Computed values

Task: estimate the r²SCAN+rVV10 result for tetragonal K<sub>3</sub>TlNbO<sub>3</sub>F<sub>3</sub> (space group I4mm).
Answer: bulk modulus K 60 GPa

Task: estimate the DFT-r2SCAN result for monoclinic lithium orthotantalate (space group C2/m).
Answer: cell volume per atom 9 A^3/atom
As measured, Li3TaO4 (C2/c) has a volume of 9.43 Å³/atom (293 K, diffraction).

Task: estimate the DFT-r2SCAN result for rhombohedral Ba<sub>2</sub>MnTiO<sub>6</sub> (space group R3m).
Answer: ΔH<sub>f</sub> -3.0 eV per atom

Task: estimate the the study of adsorption in BEEF-vdW (on RPBE's structures) result for the (11-21) surface of hexagonal CuAu<sub>6</sub>Al<sub>2</sub> (space group P-62m) (slab: large).
Answer: BEEF-vdW ensemble uncertainty in the H adsorption energy 0.26 eV, BEEF-vdW uncertainty in the adsorption energy of CO 0.40 eV and BEEF-vdW error estimate for the adsorption energy of H relative to that of CO 0.18 eV

Q: What does HSE06+D3 give for Ba8Sb2Se5 (space group I4/mmm)?
A: The cell volume per atom is 40 A^3/atom.

Task: estimate the DFT-r2SCAN result for the (001) surface of monoclinic Ba<sub>4</sub>Tb<sub>8</sub>Rh<sub>14</sub>Ir<sub>9</sub> (space group P2/m) (same facet, different termination).
Answer: E<sub>surf</sub> 1.0 J m-2

Q: What does DFT-r2SCAN give for tetragonal PdPtSi (space group I-4m2)?
A: The total magnetic moment per atom is 0.0 Bohr magnetons per atom.

Task: estimate the DFT-HSE06 result for orthorhombic bismuthyl nitrate (space group Ibca).
Answer: theoretical E<sub>gap</sub> 4.0 eV

Q: What does the study of adsorption in the RPA (on RPBE's orbitals and structures) give for the (11-20) surface of trigonal Ti<sub>2</sub>TcNi<sub>2</sub>Ga (space group P-3m1) (sites: 2)?
A: The RPA energy of CO bound to a single surface atom minus that at its lowest-energy other site is 0.15 eV.

Task: estimate the RPBE result for the (100) surface of cubic CuZr<sub>4</sub>Se<sub>4</sub>S<sub>4</sub> (space group F-43m).
Answer: energy of adsorption of CO (GGA-RPBE) -0.42 eV

Q: What does DFT-r2SCAN give for orthorhombic HfTiIn<sub>5</sub> (space group Cmmm)?
A: The bulk modulus K is 81 GPa.

Task: estimate the HSE06, as a correction to r²SCAN+rVV10 result for the (010) surface of orthorhombic RaCu<sub>2</sub>TiS<sub>4</sub> (space group Ama2).
Answer: HSE06 ionisation potential (IP) 4.68 eV and hybrid-functional (HSE06) electron affinity at the most stable facet 2.23 eV

Task: estimate the DFT-r2SCAN result for tetragonal ZnAlON (space group P4<sub>1</sub>).
Answer: theoretical density 4.39 g/cm³, formation energy with respect to competing phases 27 meV atom⁻¹ and atomization energy per atom 4.84 eV per atom

Q: What does DFT-r2SCAN give for O at an interstitial site in tetragonal Ti<sub>4</sub>AlSb<sub>2</sub> (space group I4/mcm)?
A: The binding energy of an extra oxygen atom to the host lattice is 3.17 eV, the excess volume of the cell with one added O atom over the pristine cell is 0.2 Å³ and the difference in total cell magnetic moment (with minus without one interstitial O atom) is -5.14 Bohr magnetons.

Task: estimate the r²SCAN+rVV10 result for La2MgSiN4 (space group P21/m).
Answer: ΔH<sub>f</sub> -1.5 eV per atom

Task: estimate the r²SCAN+U result for monoclinic copper(II) bisulfate (space group P2<sub>1</sub>/c).
Answer: bulk modulus K 33 GPa

Task: estimate the r²SCAN+rVV10 result for the (010) surface of orthorhombic AlSi<sub>2</sub>C<sub>2</sub>N (space group Cmc2<sub>1</sub>).
Answer: E<sub>surf</sub> 2.8 J m-2

Task: estimate the DD-RSH-CAM result for rhombohedral CaMgS<sub>2</sub> (space group R-3m).
Answer: theoretical E<sub>gap</sub> 4.5 eV

Task: estimate the DFT-r2SCAN result for the (210) surface of orthorhombic hafnium diarsenide (space group Pnma) (remark: on (210), N next to Hf, H to As and Hf).
Answer: r²SCAN barrier height ΔE‡ for dissociating adsorbed NH<sub>3</sub> 1.09 eV and transition-state energy E<sub>TS</sub> for dissociative adsorption of NH<sub>3</sub> (r²SCAN) -0.32 eV

Task: estimate the DFT-r2SCAN result for rhombohedral ScZrC (space group R3).
Answer: total magnetic moment per atom 0.0 Bohr magnetons per atom

Q: What does DFT-r2SCAN give for KZr2AsS2 (space group P-3m1)?
A: The theoretical density is 4.52 g/cm³, the formation energy with respect to competing phases is 1 meV atom⁻¹, the atomization energy per atom is 5.11 eV per atom and the DOS(E<sub>F</sub>) is 0.26 per eV per atom.

Task: estimate the r²SCAN+D4 result for orthorhombic LiUO<sub>3</sub>Br (space group Imma).
Answer: cell volume per atom 19 A^3/atom

Task: estimate the RPA on RPBE's orbitals, for r²SCAN+rVV10's lowest face result for cubic ordered Zr<sub>0.25</sub>Ti<sub>0.75</sub>N (space group Pm-3m).
Answer: γ<sub>RPA</sub> 1.68 J m-2

Q: What does DFT-r2SCAN give for orthorhombic cesium monoxide (space group Pnnm)?
A: The ΔH<sub>f</sub> is -1.1 eV per atom.
In experiments on Cs2O (hexagonal, R-3m), the formation enthalpy is -346 kJ/mol (298 K).